First-principles data

maricite NiNaPO4 by r2SCAN+U => enthalpy of formation -2.20 eV atom⁻¹
TiBaO3 [C2221, #20] by r2SCAN meta-GGA => enthalpy of formation -3.40 eV atom⁻¹; vs expt.: TiBaO3 (P4mm): formation enthalpy = -1660 kJ/mol, or -3.441 eV/atom (298 K, Barin's thermochemical tables)
GaSiSe [R-3m, #166] by r2SCAN+rVV10 => enthalpy of formation -0.45 eV atom⁻¹
CdMg2O3 [Cc, #9] by r2SCAN meta-GGA => enthalpy of formation -2.27 eV atom⁻¹
Sb2S3 [C2/m, #12] by r2SCAN+rVV10 => enthalpy of formation -0.27 eV atom⁻¹; vs expt.: Sb2S3 (amorphous, orange): formation enthalpy = -36 kcal/mol (298 K)
delta-TiN by r2SCAN meta-GGA => enthalpy of formation -1.94 eV atom⁻¹; vs expt.: formation enthalpy = -336.6 kJ/mol, or -1.744 eV/atom (NaCl type)
CoSr2BaO5 [I4/mcm, #140] by r2SCAN+U => enthalpy of formation -2.46 eV atom⁻¹
Cu2Ba2SeSF2 [P4mm, #99] by r2SCAN meta-GGA => enthalpy of formation -2.26 eV atom⁻¹
CuNaAs2Se4 [Fmm2, #42] by r2SCAN meta-GGA => enthalpy of formation -0.29 eV atom⁻¹
AlAgS2 [P3m1, #156] by r2SCAN meta-GGA => enthalpy of formation -0.84 eV atom⁻¹
NbOI2 [C2] by r2SCAN+rVV10 => enthalpy of formation -1.47 eV atom⁻¹
ZnSr3O4 [Cmmm, #65] by r2SCAN meta-GGA => enthalpy of formation -2.46 eV atom⁻¹
TaCrSr4O8 [Cmmm, #65] by r2SCAN+U => enthalpy of formation -3.18 eV atom⁻¹
PuF3 [P63/mmc, #194] by r2SCAN meta-GGA => enthalpy of formation -4.18 eV atom⁻¹; vs expt.: PuF3 (hexagonal, P-3c1): formation enthalpy = -1552 kJ/mol
Bi2AgS3Cl [P21/m, #11] by r2SCAN meta-GGA => enthalpy of formation -0.53 eV atom⁻¹
orthorhombic AlLuO3 by r2SCAN meta-GGA => enthalpy of formation -3.61 eV atom⁻¹